First-principles data

We ran DFT (r2SCAN) on monoclinic Cu1 Mg6 Pt5 in P2/m, no. 10 and found that its minimum Mg–Pt interatomic distance is 2.70 angstrom and its minimum Mg–Cu interatomic distance is 2.74 angstrom. We ran DFT (r2SCAN) on trigonal O6 Pt1 Rh1 Sr1 in P312, no. 149 and found that its avg. Bader charge (Sr) is 1.71 e, its avg. Bader charge (Pt) is 1.81 e, its avg. Bader charge (Rh) is 1.85 e and its avg. Bader charge (O) is -0.90 e. When trigonal Ac1 F6 Li1 Ni1 in P312, no. 149 is calculated with r²SCAN+U, the magnetization is 0.19 T. We ran DFT (r2SCAN) on Cu2Au6Al in Fmmm and found that its magnitude of e²qQ/h at the Al site is 1.84 MHz and its maximum aluminum nuclear quadrupole resonance (NQR) frequency is 0.550 MHz. When tetragonal Ba1 Pt2 Zn2 in I4/mmm, no. 139 is calculated with DFT (r2SCAN), the minimum Pt–Zn interatomic distance is 2.58 angstrom and the minimum Ba–Pt interatomic distance is 3.37 angstrom. When Ag3Au4Ga in Immm is calculated with DFT (r2SCAN), the real part ε1 of the complex permittivity for 633 nm light is -16 and the imaginary part of the dielectric constant at a wavelength of 633 nm is 7.4. When monoclinic Cl2 Cs1 I1 Sn1 in P21/m, no. 11 is calculated with r²SCAN+rVV10, the ΔE_hull is 13 meV per atom, the cohesive energy per atom is 3.16 eV/atom, the volumetric mass density is 3.98 g cm⁻³ and the E_form (SOC) is -1.485 eV/atom. When tetragonal Au1 Hf1 Nb1 in P4/nmm, no. 129 is calculated with DFT (r2SCAN), the real part ε1 of the complex permittivity for 633 nm light is 6.9 and the imaginary part of the dielectric constant at a wavelength of 633 nm is 18. We ran r²SCAN+U on orthorhombic Ni1 O9 P2 Ta1 in Pnma, no. 62 and found that its electron effective mass is 19.00 m0. When monoclinic F5 In1 Mg1 in C2/c, no. 15 is calculated with DFT (r2SCAN), the bulk-to-shear modulus ratio is 2.25, the longitudinal sound velocity is 5.94 km s⁻¹, the transverse wave speed cT is 3.14 km s⁻¹, the mean sound velocity vm is 3.51 km s⁻¹, the characteristic Debye temperature Θ is 443 K and the minimum phonon thermal conductivity is 1.2 W m⁻¹ K⁻¹. When cubic Ca6 In1 O8 in Fm-3m, no. 225 is calculated with DFT (r2SCAN), the net magnetization is 0.07 μ_B/atom. In the lab, Al2O3 (R-3c) shows a band gap of 8.8 eV. In the lab, Al2O3 (α, R-3c) shows a band gap of 8.7 eV (single crystal). When kappa-Al2O3 is calculated with hybrid DFT (HSE06), the calculated smallest direct gap is 7.00 eV and the calculated SOC-corrected band gap is 7.00 eV. When trigonal Al1 Ir1 O6 Sc1 in P-31c, no. 163 is calculated with DFT (r2SCAN), the elastic constant C11 is 355 GPa, the elastic constant C12 is 147 GPa, the elastic constant C13 is 127 GPa, the elastic constant C33 is 224 GPa, the elastic constant C44 is 99.3 GPa and the elastic constant C15 is 10.5 GPa. When Zr2MnIr in P4/mmm is calculated with DFT (r2SCAN), the largest sphere-integrated spin magnetic moment is 3.44 μB. When monoclinic Fe1 Pt1 Se4 in C2/m, no. 12 is calculated with r²SCAN+rVV10, the maximum ρλ over the transport axes is 56.0 ×10⁻¹⁶ Ω m². When tetragonal Au5 Cu2 In1 in I4/mmm, no. 139 is calculated with DFT (r2SCAN), the reflectance at 450 nm is 55 %, the reflectance at 550 nm is 56 %, the reflectance at 633 nm is 77 % and the reflectance at 650 nm is 79 %. We ran DFT (r2SCAN) on tetragonal Sc1 Ti1 Zn2 in P4/mmm, no. 123 and found that its DOS at the Fermi level is 0.40 per eV per atom. We ran DFT (r2SCAN) on orthorhombic Ge1 Se1 in Pmmn, no. 59 and found that its minimum Ge–Se interatomic distance is 2.59 angstrom. We ran DFT (r2SCAN) on Ni3Rh4Ir in C2/m and found that its volume scaling exponent of the magnetic moment is 2.36 and its K is 250 GPa. When cubic Cs2 I6 K1 Pu1 in Fm-3m, no. 225 is calculated with r²SCAN+rVV10, the E_form is -1.60 eV/atom. When orthorhombic Co1 Nb1 Ti1 in Cmcm, no. 63 is calculated with DFT (r2SCAN), the reflectance at 450 nm is 57 %, the reflectance at 550 nm is 60 %, the reflectance at 633 nm is 61 % and the reflectance at 650 nm is 61 %. In the lab, PbTiO3 (P4mm) shows a refractive index of 2.668 (ceramic, at 633 nm, 300 K, ellipsometry) and an electronic permittivity of 7 (300 K). When pre-perovskite PbTiO3 in I4/m, no. 87 is calculated with r²SCAN shifted to the HSE06 gap, the long-wavelength index of refraction is 2.26, the optical permittivity ε_opt is 5.09, the refractive index at a wavelength of 589 nm is 2.34, the long-wavelength birefringence is 0.040, the birefringence (λ = 589 nm) is 0.046 and the Abbe's number is 20. When CaV2(P2O7)2 in P-1 is calculated with r²SCAN+U, the magnetization is 0.18 T. We ran DFT (r2SCAN) on CuZr2S4 in Fd-3m and found that its DOS at the Fermi level is 0.40 per eV per atom. We ran DFT (r2SCAN) on SnV3S6 in P6322 and found that its largest sphere-integrated spin magnetic moment is 0.82 μB and its E(best non-AM order) − E(best AM order) is -13 meV per magnetic atom. When Sc5Sn2Si2 in Cmce is calculated with DFT (r2SCAN), the bulk modulus K is 79 GPa. When monoclinic Cd3 K2 P4 Sn1 in Cm, no. 8 is calculated with r²SCAN+rVV10, the average Bader volume per K atom is 21.2 Å³, the average Bader volume per Cd atom is 21.6 Å³, the average Bader volume per Sn atom is 22.9 Å³ and the average Bader volume per P atom is 31.2 Å³. We ran DFT (r2SCAN) on orthorhombic Al8 Ir2 Zn3 in Cmmm, no. 65 and found that its calculated SOC-corrected band gap is 0.00 eV. When orthorhombic Ca1 Cl4 Na1 Rb1 in Imma, no. 74 is calculated with r²SCAN+rVV10, the rubidium electric field gradient (Vzz) is -5.76 ×10²¹ V/m², the Rb-site field-gradient asymmetry parameter is 0.11, the magnitude of e²qQ/h at the Rb site is 18.6 MHz, the maximum rubidium nuclear quadrupole resonance (NQR) frequency is 9.32 MHz, the sodium electric field gradient (Vzz) is 1.04 ×10²¹ V/m² and the Na-site field-gradient asymmetry parameter is 0.36. When tetragonal Ba1 Cu4 Zn9 in I4/mcm, no. 140 is calculated with DFT (r2SCAN), the calculated Eg is 0.00 eV. When SrIr4Ga6 in P-6m2 is calculated with DFT (r2SCAN), the average Bader volume per Sr atom is 16.9 Å³, the average Bader volume per Ir atom is 22.1 Å³ and the average Bader volume per Ga atom is 13.3 Å³. When tetragonal Fe1 Hf1 Pt2 in I4/mmm, no. 139 is calculated with DFT (r2SCAN), the reflectance at 450 nm is 53 %, the reflectance at 550 nm is 52 %, the reflectance at 633 nm is 55 % and the reflectance at 650 nm is 55 %.